DFT results

compound  symmetry  system  functional  remark  calculated bandgap energy [eV]  experimental value
Al<sub>2</sub>Ga<sub>2</sub>InYN<sub>6</sub>  P1  -  DFT (LDA)  -  1.95  -
zinc-blende mercury telluride  -  -  DFT (LDA)  -  0.00  band gap 0.0 eV (zincblende, 298 K, zero-gap, direct)
Ge<sub>2</sub>SSe  P2<sub>1</sub>/m  -  MS2  -  1.06  Ge2SSe (alloy, Pnma): band gap 1.38 eV (polarised absorption and photoreflectance)
zinc-blende gallium arsenide  F-43m  -  GW (G0W0 from PBE)  -  0.92  band gap 1.43 eV (zincblende)
SnTiSe<sub>4</sub>  -  2D form  DFT-PBE  -  0.00  -
antimony arsenide (SbAs)  R3m  (11-20) facet, 8.1 Å thin film  DFT (LDA)  -  0.00  bulk SbAs (R3m): band gap 0 eV (metallic, no gap)
MgSnO<sub>2</sub>  Aem2  2D form, 1 monolayer  HSE06@PBE  -  2.79  -
Mo<sub>2</sub>WTaSi<sub>8</sub>  Cmm2  (010) facet, 3.9 Å thin film  revPBE  -  0.00  -
tetra-auricupride (CuAu)  -  (110) facet, 10.0 Å thin film  DFT-PBEsol  -  0.00  -
ZnPtSc<sub>2</sub>  Fm-3m  -  DFT-PBE  -  0.00  -
germanium (Ge)  Ia-3  (110) facet, 9.8 Å thick hydrogen-passivated film  rSCAN  doubtful: the gap is so narrow that the bands may be crossed or inverted  0.06  -
In<sub>4</sub>NP<sub>2</sub>As  R3m  (11-20) facet, 10.2 Å thin film  DFT-PBE  -  0.44  -
Si<sub>2</sub>GeO<sub>6</sub>  C2  -  r2SCAN+D3(BJ)  -  5.46  -
TiZrN<sub>2</sub>  Pmmn  -  optB86b-vdW  -  0.00  -
NiFeB<sub>2</sub>  Pmc2<sub>1</sub>  (010) facet, 11.7 Å thin film  DFT (LDA)  doubtful  0.00  -
MoW<sub>2</sub>S<sub>6</sub>  Cm  2D form, 2 monolayers  PBE+D3(BJ)  -  1.31  -
thallium arsenic selenide (Tl<sub>3</sub>AsSe<sub>3</sub>)  R3m  -  GW (G0W0 from PBE)  -  1.23  band gap 1.3 eV
Ba<sub>4</sub>Se<sub>3</sub>S<sub>5</sub>  P1  -  PBE0  -  2.75  -
Mo<sub>2</sub>S<sub>3</sub>Se  Cm  -  rev-vdW-DF2  -  0.81  Mo2S3Se (alloy, P63/mmc): optical gap 1.79 eV (1 layer, photoluminescence)
GaCsS<sub>2</sub>-mC16  -  (001) facet, 8.3 Å thin film  hybrid DFT (HSE06)  -  3.61  -
Mg<sub>4</sub>I<sub>5</sub>Br<sub>3</sub>  Cm  2D form, 1 monolayer  DFT (LDA)  -  3.82  -
yttrium phosphide (YP)  I4/mmm  -  r2SCAN+rVV10  -  0.00  YP (Fm-3m): band gap 1.0 eV
cubic zinc indium sulfide  -  -  HSE06@PBE  -  2.05  band gap 2.4 eV (spinel, 80 K, photoluminescence and resonant Raman)
lead carbonate (PbCO<sub>3</sub>)  -  (010)-oriented film, thickness ≈ 8 Å, Se substituted for the outermost O  HSE06@PBE  -  2.70  -